CaGe2Zn2 (I4/mmm): theory against experiment

Lattice constant a
- calculated, r2SCAN: 4.254 Å
- measured: 4.21 Å (diffraction)

Volume
- calculated, LDA: 18.02 Å³/atom
- calculated, HSE12: 19.55 Å³/atom
- calculated, vdW-DF2: 22.23 Å³/atom
- calculated, PET-MAD-S 1.6 (machine-learned potential): 19.29 Å³/atom
- calculated, HSE06: 19.63 Å³/atom
- calculated, PBE: 19.91 Å³/atom
- calculated, PBEsol: 18.85 Å³/atom
- calculated, r2SCAN+rVV10: 18.92 Å³/atom
- calculated, r2SCAN: 19.18 Å³/atom
- calculated, r2SCAN+SOC: 19.18 Å³/atom
- measured: 19.23 Å³/atom (diffraction)